Simulation summary

vacancy-ordered double perovskite Rb2SeBr6, +2.4% uniaxial strain along [111]
functional: DFT-HSE06
computed VBM–CBM gap: 2.70 eV

COSe (space group R3m), on the lattice of COS
functional: HSE06+BSE
E_B of the lowest-lying direct exciton: 3.291 eV
photon energy of the first optically allowed exciton resonance: 4.218 eV

BaTl2MoWO8 (space group R3m)
functional: DFT-HSE06
computed smallest direct gap: 5.121 eV

Co2PdNi4 (space group I4mm)
functional: EAM (force field)
shear modulus (VRH average): 66.97 GPa
VRH Young's modulus: 177.5 GPa
single-crystal elastic constant C11: 282.2 GPa
single-crystal elastic constant C12: 85.96 GPa
single-crystal elastic constant C13: 146.4 GPa
single-crystal elastic constant C33: 204.3 GPa

Fe3Ir2PdNi6 (space group Pmm2), -1.2% biaxial strain in the (001) plane
functional: DFT-r2SCAN
density of electronic states g(E) within roughly 0.4 eV on either side of the Fermi level: 0.690 states/eV per atom
spin polarization near E_F: -28.37 %
largest on-site spin moment: 3.202 Bohr magnetons

UPdBi2 (space group P4/nmm)
functional: LDA (VWN)
density of electronic states g(E) within roughly 0.4 eV on either side of the Fermi level: 1.972 states/eV per atom
largest on-site spin moment: 1.985 Bohr magnetons

MoW3Te8 (space group Imm2), +1% biaxial strain in the (010) plane
functional: r2SCAN+rVV10
distance from W to its farthest first-shell neighbor: 2.733 angstrom
relative change in the (010) interplanar spacing: -0.492 %

Co3PtCu (space group R3m), at 5 GPa
functional: SevenNet-0 (machine-learned potential)
volume per atom: 12.0 Å^3/atom

Y2NiAl4Ge2 (space group I4/mmm)
functional: SevenNet-0 (machine-learned potential)
single-crystal elastic constant C44: 11.32 GPa
ν_H: 0.388
polycrystalline longitudinal elastic wave velocity v_l: 4.677 km s⁻¹
isotropic aggregate V_S: 2.004 km s⁻¹
θ_D^el: 254.0 K

hafnium lead carbide (space group P6_3/mmc)
functional: PET-OMat-S (machine-learned potential)
formation energy: -0.66 eV/atom

Lu4Sn3PbO14 (space group R-3m)
functional: MACE-MPA-0 (machine-learned potential)
formation energy: -2.63 eV/atom

C9H9ClO3 (space group P2_1), at 2 GPa
functional: MACE-MPA-0+D3(BJ) (machine-learned potential)
remark: doubtful: it relaxed to a cell whose proportions differ from the given one's by over 8%; without LO-TO splitting
top zone-centre optical mode: 3162 1/cm

monoclinic RbCN (space group Cc), at 0.5 GPa
functional: DFT-PBEsol
lattice constant a: 7.684 angstrom
unit-cell parameter b: 4.624 angstrom
c-axis lattice parameter: 8.942 angstrom
crystal density: 2.474 g cm⁻³
average nearest-neighbour interatomic distance: 1.768 angstrom
average of the 8 shortest interatomic distances from the Rb site: 3.139 angstrom
experiment: RbCN (Cc): a = 7.8, b = 4.876, c = 9.527 Å (4 K, neutron powder diffraction, on the paper's own axes); RbCN (cubic, Fm-3m) at ambient pressure: density = 2.32 g/cm³

disodium disulfide (space group Cmce), +0.75% shear strain between [100] and [010]
functional: PBE0
computed smallest direct gap: 3.816 eV

Mn3Ag5 (space group P2/m)
functional: BEEF-vdW
density of electronic states g(E) within roughly 0.4 eV on either side of the Fermi level: 0.751 states/eV per atom
largest on-site spin moment: 3.930 Bohr magnetons

Li2HgSiSSe3 (space group Cm)
functional: DFT-PBEsol
formation energy: -0.75 eV/atom

RuCoSi4 (space group R-3m)
functional: TPSS
density of electronic states g(E) within roughly 0.4 eV on either side of the Fermi level: 0.397 states/eV per atom

CuBeSe2 (space group I-42d)
functional: DFT-r2SCAN
volume per atom: 18.7 Å^3/atom

CdGeN2 (space group R-3m)
functional: DFT-PBEsol
single-crystal elastic constant C44: -13.96 GPa

Ti2Mo8AlNi (space group P-1), at 6 GPa
functional: EAM (force field)
volume per atom: 15.2 Å^3/atom

carbon monoxide (space group Pnma), at 2 GPa
functional: DFT (LDA)
computed smallest direct gap: 4.633 eV

TiSnPtS6 (space group R3), +2% biaxial strain in the (0001) plane
functional: TASK
hole effective mass (harmonic mean over directions): 1.131 m₀

Mn2FePd9 (space group P-3m1)
functional: PET-OMat-S (machine-learned potential)
single-crystal elastic constant C44: 49.65 GPa
ν_H: 0.329
polycrystalline longitudinal elastic wave velocity v_l: 4.659 km s⁻¹
isotropic aggregate V_S: 2.351 km s⁻¹
θ_D^el: 318.7 K

zinc metatitanate (space group I4/mcm)
functional: vdW-DF-C09
volume per atom: 10.3 Å^3/atom

Co6LiZnGa4 (space group I4/mmm), +1% biaxial strain in the (100) plane
functional: DFT-HSE06
density of electronic states g(E) within roughly 0.4 eV on either side of the Fermi level: 0.287 states/eV per atom
strain-induced change in total energy: 2.427 meV per atom
mean biaxial stress (tension positive): 3.336 GPa

Cr7Sn (space group Pm-3)
functional: DFT-r2SCAN
formation energy: 0.47 eV/atom

CdInPS (space group R3m)
functional: DFT-r2SCAN
formation energy: -0.57 eV/atom

SrMg5Pb2O (space group Cm)
functional: DFT-PBEsol
first-shell ⟨d⟩ at the Pb site: 3.345 angstrom

NbCo2 (space group P63/mmc)
functional: MS0
total magnetic moment per atom: 0.90 μB per atom

Al6BAs7 (space group R3m), +1.5% biaxial strain in the (0001) plane
functional: DFT-HSE06
lattice constant a: 3.989 angstrom
c-axis lattice parameter: 67.32 angstrom
crystal density: 3.744 g cm⁻³
average nearest-neighbour interatomic distance: 2.391 angstrom
minimum distance from Al to its nearest neighbors: 2.447 angstrom
distance from Al to its farthest first-shell neighbor: 2.464 angstrom

ZrTi2WC4 (space group C2/m)
functional: SevenNet-l3i5 (machine-learned potential)
bulk modulus B: 256 GPa

SrAuZn2Ga (space group I4mm)
functional: rev-vdW-DF2
density of electronic states g(E) within roughly 0.2 eV on either side of the Fermi level: 0.481 states/eV per atom